Computed values

r²SCAN+rVV10 gives α-BrNTi (biaxial ε∥ = +1.5%, (001) plane) (remark: without LO-TO splitting) a top zone-centre optical mode of 628 cm^-1.
MEAM (force field) gives L10 FePt (P4/mmm) (-1% biaxial strain in the (001) plane) a strain energy of 1.860 meV per atom and a direction-averaged in-plane stress σip (positive for tension) of -2.311 GPa.
DFT (PBE) gives VMoO5 (Amm2) a volume of 12.5 Å^3/atom. As measured, VMoO5 (P4/n) has a volume of 13.30 Å³/atom (diffraction).
DFT (PBEsol) predicts that Cu₂GaInO₄ (No. 164) (+2% axial strain along [0001] at fixed cross-section) has an average electron effective mass of 0.44 m_e.
r2SCAN meta-GGA gives GeN₁₆Si₁₁ (No. 1) (-1% uniaxial deformation along [001]) a volume of 10.5 Å^3/atom.
DFT (PBE) predicts that a freestanding sheet of MoO₆W (biaxial in-plane strain ε = -0.75%) (remark: doubtful) has a work function Φ of 7.90 eV.
revPBE+D3(BJ) gives Ag₅CuGaSn (No. 25) (+1.5% axial strain along [100] at fixed cross-section) a mean density of states in a window of roughly ±0.2 eV centred on EF of 0.273 states/eV per atom, a strain energy of 2.331 meV per atom and a σ_uniaxial (tensile > 0) of 2.438 GPa.
rev-vdW-DF2 gives AsB₂N (No. 187) (same cell size and shape as B₂NP) (remark: doubtful; without LO-TO splitting) a top zone-centre optical mode of 1373 cm^-1.
DFT (PBEsol) predicts that Cu₂F₅Li (No. 63) (-1.2% uniaxial deformation along [001]) has a largest F–ligand distance in the first coordination shell of 2.113 Å and a mean transverse normal strain of 0.280 %.
RPBE predicts that Mo2TaN3 (P-3m1) (at 1.5 GPa) has a calculated bandgap energy of 0.00 eV.
PET-OMAD-S (machine-learned potential) gives LiMgSn (No. 194) an incompressibility of 36 GPa.
LAK predicts that BaFe₂O₆Zr (No. 123) has a total magnetic moment per atom of 0.92 μB/atom.
CHGNet 0.3.0 (machine-learned potential) predicts that CdMgO₆Zn₄ (No. 8) has a volume of 13.1 Å^3/atom.
DFT (PBE) predicts that Ge₅Si₃Sn₂ (No. 160) (-1.5% uniaxial deformation along [0001]) has an a-axis length of 4.148 Å, a c lattice constant of 50.00 Å, a density ρ of 4.580 g cm⁻³, a mean NN distance of 2.463 Å, a minimum first-shell coordination distance d_min of Sn of 2.592 Å and a largest Sn–ligand distance in the first coordination shell of 2.656 Å.
r2SCAN meta-GGA gives Al₈Mn₄Zr (No. 139) (under 6 GPa) a volume of 13.4 Å^3/atom.
DFT (PBEsol) gives Li₅O₅Sb (No. 12) (+3% axial strain along [001] at fixed cross-section) a calculated minimum vertical band gap of 3.201 eV.
HSE06 hybrid DFT predicts that Sb₈Se₉Te₃ (No. 6) (+0.5% uniaxial deformation along [010]) has a calculated minimum vertical band gap of 0.909 eV.
DFT (PBE) gives CaO₆SrTi₂ (No. 38) (biaxially strained by -3% in the (001) plane, cell otherwise fixed) a calculated bandgap energy of 2.12 eV.
PET-OMat-S (machine-learned potential) gives AgAl₃FeNi₃ (No. 99) an incompressibility of 149 GPa.
GLLB-SC gives GaInO₃ (No. 148) (biaxial ε∥ = -1.2%, (0001) plane) a directional harmonic mean hole mass ⟨1/mh*⟩⁻¹ of 1.766 m_e.
DFT (PBEsol) gives PbTiO3 (Pm-3m) (on the lattice of PbSnO3) (remark: without LO-TO splitting) a top zone-centre optical mode of 399 cm^-1. Experimentally, unstrained PbTiO3 (tetragonal, P4mm) has a highest zone-centre phonon of 794 cm⁻¹ (single crystal, A1(LO3) mode, Raman).
PET-MAD-S 1.6+D3(BJ) (machine-learned potential) predicts that Cs₄I₁₂SnZr (No. 166) (biaxial ε∥ = +1.5%, (112̄0) plane) has a strain energy of 1.226 meV per atom and a direction-averaged in-plane stress σip (positive for tension) of 0.366 GPa.
HSE06 hybrid DFT predicts that Al₇GaP₈ (No. 6) (+1% uniaxial deformation along [010]) has a calculated bandgap energy of 2.45 eV.
GLLB-SC gives WMoTe4 (P-3m1) (+0.75% biaxial strain in the (0001) plane) a calculated bandgap energy of 1.10 eV.